Simulation summary

NiCuIn4 (P4/mmm), on the lattice of NiAgIn4 | r²SCAN (remark: without LO-TO splitting) | highest Γ-point phonon frequency: 163 cm-1
CV₂ (P-3m1, trigonal), +1.2% [11-20] uniaxial strain | r²SCAN (remark: without LO-TO splitting) | highest Γ-point phonon frequency: 720 cm-1
RbNaZnO₂ (I4mm, tetragonal) | SevenNet-l3i5 (machine-learned potential) (remark: without LO-TO splitting) | highest Γ-point phonon frequency: 770 cm-1
rutile lead(IV) oxide, -0.75% [100] uniaxial strain | MACE-MPA-0 (machine-learned potential) (remark: without LO-TO splitting) | highest Γ-point phonon frequency: 601 cm-1 [observed: unstrained PbO2 (P42/mnm): highest zone-centre phonon = 653 cm⁻¹ (Raman)]
arsenopyrite-type FeAsTe, -1% [010] uniaxial strain | N12 (remark: without LO-TO splitting) | highest Γ-point phonon frequency: 350 cm-1
PtNi2Ge3 (P4/mmm) | BEEF-vdW (remark: without LO-TO splitting) | highest Γ-point phonon frequency: 176 cm-1
Zr₅VAu₂ (P-4m2, tetragonal) | GGA-PBEsol (remark: not the ground state; without LO-TO splitting) | highest Γ-point phonon frequency: 256 cm-1
Ag₂InAlO₂Se₂ (P1, triclinic) | r²SCAN (remark: without LO-TO splitting) | highest Γ-point phonon frequency: 770 cm-1
Si₅CGe₄ (R3m, rhombohedral) | GGA-PBEsol (remark: without LO-TO splitting) | highest Γ-point phonon frequency: 733 cm-1
Cd₃ZnTe₃S (Pmm2, orthorhombic), -1% [001] uniaxial strain | r²SCAN (remark: without LO-TO splitting) | highest Γ-point phonon frequency: 258 cm-1
MgB2GeO6 (R-3), +4.5% biaxial strain in the (11-20) plane | r²SCAN (remark: without LO-TO splitting) | highest Γ-point phonon frequency: 1235 cm-1
YSbO₄ (I4₁/amd, tetragonal) | MACE-MPA-0 (machine-learned potential) (remark: without LO-TO splitting) | highest Γ-point phonon frequency: 768 cm-1
Fe₃Ni₄Ga (P4/mmm, tetragonal) | GGA-PBEsol (remark: without LO-TO splitting) | highest Γ-point phonon frequency: 296 cm-1
B₂PAs (P-4m2, tetragonal) | r²SCAN (remark: without LO-TO splitting) | highest Γ-point phonon frequency: 765 cm-1
InGa₂AlSb₄ (Amm2, orthorhombic), -3% (100) biaxial strain | MACE-MPA-0 (machine-learned potential) (remark: without LO-TO splitting) | highest Γ-point phonon frequency: 300 cm-1
AgPdSn (Imm2, orthorhombic) | PET-OMat-S (machine-learned potential) (remark: without LO-TO splitting) | highest Γ-point phonon frequency: 144 cm-1
In₂PAs (P3m1, trigonal), -2.4% (0001) biaxial strain | GFN1-xTB (tight binding) (remark: without LO-TO splitting) | highest Γ-point phonon frequency: 353 cm-1
Pb₂Hg₄STe₅ (P3m1, trigonal) | PET-OMAD-S (machine-learned potential) (remark: without LO-TO splitting) | highest Γ-point phonon frequency: 182 cm-1
Cs2AgAuTe2 (P-6m2), +1% uniaxial strain along [0001] | BEEF-vdW (remark: without LO-TO splitting) | highest Γ-point phonon frequency: 117 cm-1
LiScCuAl (F-43m) | GGA-PBEsol (remark: without LO-TO splitting) | highest Γ-point phonon frequency: 420 cm-1
SrGaTlS₄ (P4/nbm, tetragonal) | GGA-PBEsol (remark: without LO-TO splitting) | highest Γ-point phonon frequency: 348 cm-1
Sc₂PdAg (P4/mmm, tetragonal) | r²SCAN (remark: without LO-TO splitting) | highest Γ-point phonon frequency: 250 cm-1
PbSi₇C₂Ge₆ (Imm2, orthorhombic) | r²SCAN (remark: without LO-TO splitting) | highest Γ-point phonon frequency: 631 cm-1
Ta₂CN (P3m1, trigonal), -3% (0001) biaxial strain | GGA-PBEsol (remark: without LO-TO splitting) | highest Γ-point phonon frequency: 726 cm-1